Compound & Space group & Case & Theory & Remark & Volume [Å³/atom] & observed \\
\hline
TaNb2 & Cmmm & - & DFT (PBEsol) & - & 17.6 & - \\
W5Ag & Cmmm & - & EAM (force field) & - & 16.4 & - \\
TiMoN & P4/nmm & - & HISS & - & 11.5 & - \\
K2ThPbSeS3 & Pm & - & DFT (PBEsol) & - & 28.6 & - \\
InGa4PAs4 & R3m & - & PET-OMAD-S+D3(BJ) (machine-learned potential) & - & 22.5 & - \\
Ga2In2Te5Se & Cm & - & HSE06+D3(BJ) & - & 29.2 & - \\
ordered Sr0.75Ca0.25Hg2 & Cm & - & PET-OMAD-S (machine-learned potential) & - & 26.5 & - \\
AlClBr2 & P1 & - & r2SCAN+D3(BJ) & - & 25.7 & - \\
Ga2Al2N3As & Cm & - & DFT (PBEsol) & - & 13.5 & - \\
CaMg5As4 & P-3m1 & biaxially strained by -3% in the (10-10) plane & DFT (LDA) & - & 20.5 & - \\
MgAl2Ge2 & P-3m1 & - & DFT (PBEsol) & - & 19.5 & - \\
Li2InCl3 & Immm & - & DFT (PBEsol) & - & 21.6 & - \\
SnGeSi & P-3m1 & - & DFT (PBEsol) & - & 25.4 & - \\
Zr2PdAl3 & R-3m & uniaxial [1-100] strain of +3% & r2SCAN+D3(BJ)-ATM & - & 17.5 & - \\
TaAu5 & C2/m & under 6 GPa pressure & hybrid DFT (HSE06) & - & 17.0 & - \\
MgY2Zn & Fm-3m & - & hybrid DFT (HSE06) & - & 25.2 & - \\
Pb3Zn2Se5 & R3m & biaxially strained by +1% in the (0001) plane & rVV10 & - & 28.9 & - \\
KCl2 & C2/m & - & HISS & - & 33.7 & - \\
Ru2Ni & I4/mmm & - & hybrid DFT (HSE06) & - & 12.4 & - \\
CaMgGe & P63mc & - & DFT (r2SCAN) & - & 23.3 & - \\
B2 NiAl & Pm-3m & - & DFT (r2SCAN) & - & 11.7 & volume 11.96 Å³/atom (diffraction) \\
LaYCu2Se4 & P-3m1 & - & r2SCAN+D3(BJ) & - & 30.7 & - \\
Cr2GaC & C2/m & - & DFT (PBEsol) & - & 11.0 & - \\
CaMg2Te3 & Immm & - & DFT (PBEsol) & - & 27.7 & - \\
zirconium disulfide & P63mc & - & rev-vdW-DF2 & - & 22.7 & - \\
BaCa2LaNi & P4/mmm & - & DFT (r2SCAN) & - & 37.2 & - \\
WPt3Zn2 & P4/mmm & - & hybrid DFT (HSE06) & - & 14.6 & - \\
Au5Sn & R32 & +0.75% uniaxial strain along [0001] & r2SCAN+D3(BJ)-ATM+SOC & - & 18.1 & unstrained Au5Sn (R32): volume 17.88 Å³/atom (diffraction) \\
V6PtAl & Pm-3 & - & DFT (PBEsol) & - & 13.4 & - \\
Ni5As & Cmmm & - & hybrid DFT (HSE06) & doubtful & 11.4 & - \\
Ti2VSi2 & P4/mbm & - & AM05 & - & 14.1 & - \\
MoNb3C2N2 & P3m1 & - & DFT (PBEsol) & - & 10.7 & - \\